{"formula": "L21 AuAgZn2 (110) surface", "case": "slab thickness = 4.4 Å", "xc": "PET-OMAD-S (machine-learned potential)", "surface energy σ [J m⁻²]": 0.92}
{"formula": "Y2ScGaN4", "sg": "R3m", "case": "neutral O interstitial, 32-atom cell, from the pure elements", "xc": "MACE-MPA-0 (machine-learned potential)", "energy of formation [eV]": -0.20}
{"formula": "Ge5SiAsP5", "case": "S_{P} (site 2 of 5) in a sheet, x_S = 6.67%", "xc": "r²SCAN", "remark": "doubtful", "E_vac − EF [eV]": 4.14}
{"formula": "monoclinic Mo3S4Te2", "sg": "Cm", "case": "freestanding sheet, 1-layer slab", "xc": "MACE-MPA-0+D3(BJ) (machine-learned potential)", "energy of cleavage [J m⁻²]": 0.52}
{"formula": "tetragonal ScAlN2", "sg": "P4/mmm", "xc": "HSE", "computed band gap [eV]": 1.83}
{"formula": "LiNbO3-type ZnTiO3", "sg": "R3c", "xc": "rigid-ion Morse (force field)", "cell volume per atom [Å3/atom]": 10.1}
{"formula": "cubic Si5C3", "sg": "P-43m", "xc": "GGA-PBEsol", "density ρ [g/cc]": 2.934, "mean nearest-neighbour (NN) spacing [Å]": 1.986, "lattice parameter a [Å]": 4.640, "mean interatomic distance between silicon and its 4 nearest neighbouring atoms [Å]": 2.047, "mean interatomic distance between carbon and its 4 nearest neighbouring atoms [Å]": 1.959}
{"formula": "cubic CrSi (001) surface", "sg": "P213", "case": "slab thickness = 6.8 Å", "xc": "r²SCAN", "remark": "doubtful", "surface energy σ [J m⁻²]": 2.27}
{"formula": "γ-TiAl", "sg": "P4/mmm", "case": "Si substituting for Al, 1 in 16", "xc": "GGA-PBEsol", "DOS near EF (about ±0.4 eV) [states/eV per atom]": 0.840}
{"formula": "trigonal Na3Cl2I", "sg": "P-3m1", "case": "Te_{I}, +2.4% biaxial strain in the (0001) plane (indexed on the ordered cell), 1 in 4", "xc": "GGA-PBE", "lattice parameter a [Å]": 4.328, "c-axis lattice parameter [Å]": 10.26, "doped-site bond distance d_avg, averaged over the 6 nearest neighbours [Å]": 3.209, "volume change per atom [%]": 1.095}
{"formula": "delafossite AgInO2 (11-20) surface", "sg": "R-3m", "case": "slab thickness = 6.6 Å", "xc": "optB88-vdW", "valence band maximum below the vacuum level [eV]": 5.40}
{"formula": "rhombohedral CdSnGe2Te2", "sg": "R3m", "xc": "PBE+D3(BJ)", "formation energy from the elements [eV/atom]": 0.00}
{"formula": "SnSiO4", "sg": "Pc", "xc": "SCAN", "conduction-band effective mass [mₑ]": 0.59}
{"formula": "monoclinic HfTiO4 (001) surface", "sg": "P21", "case": "slab thickness = 5.0 Å", "xc": "DFT-LDA", "EA [eV]": 2.46}
{"formula": "tetragonal AgInS2 (110) surface", "case": "slab thickness = 6.3 Å", "experimental value": "bulk AgInS2 (chalcopyrite, I-42d): band gap = 1.9 eV (298 K, low-temperature form)", "xc": "HSE06@PBE", "computed band gap [eV]": 2.56}
{"formula": "monoclinic NaLiAl2O4 (010) surface", "sg": "C2/m", "case": "slab thickness = 5.7 Å", "xc": "HSE06@PBE", "valence band maximum below the vacuum level [eV]": 6.87}
{"formula": "ferroelectric LiNbO3 (11-20) surface", "case": "slab thickness = 5.1 Å", "xc": "GGA-PBEsol", "surface energy σ [J m⁻²]": 0.95}
{"formula": "L11 NiCu (11-20) surface", "case": "slab thickness = 6.2 Å", "xc": "DFT-LDA", "DOS near EF (about ±0.2 eV) [states/eV per atom]": 1.238}
{"formula": "rhombohedral Sr2Pt3O8", "sg": "R-3m", "xc": "PBE0@PBE", "computed band gap [eV]": 3.00}
{"formula": "MgO", "case": "film, in (10-10) orientation,, ca. 14 Å thick, outermost magnesium exchanged for nickel", "xc": "GGA-PBEsol", "mean nearest-neighbour (NN) spacing [Å]": 1.921, "vertical distance between the top and bottom atoms [Å]": 12.16, "substituent–host NN distance in the slab [Å]": 1.794}
{"formula": "hexagonal Ge3Si", "sg": "P-6m2", "case": "V_{Si}^{0}, 32 atoms/cell", "xc": "r²SCAN", "average nearest-neighbor outward relaxation at the defect site [Å]": -0.049, "maximum host-atom displacement [Å]": 0.421}
{"formula": "4H-SnS2", "case": "freestanding sheet, 2L", "experimental value": "bulk SnS2 (P-3m1): smallest direct gap = 2.88 eV (optical measurement)", "xc": "r2SCAN+rVV10", "computed direct band gap [eV]": 1.962}
{"formula": "GePbCSn", "sg": "R3m", "xc": "GGA-PBEsol", "lattice parameter a [Å]": 4.006, "c-axis lattice parameter [Å]": 20.17, "density ρ [g/cc]": 7.298, "mean nearest-neighbour (NN) spacing [Å]": 2.334, "shortest nearest-neighbor distance [Å]": 2.175}
{"formula": "TiMoN2", "sg": "P-3m1", "case": "neutral B interstitial, 36-atom cell, from the pure elements", "xc": "PET-MAD-S 1.6 (machine-learned potential)", "energy of formation [eV]": 2.54}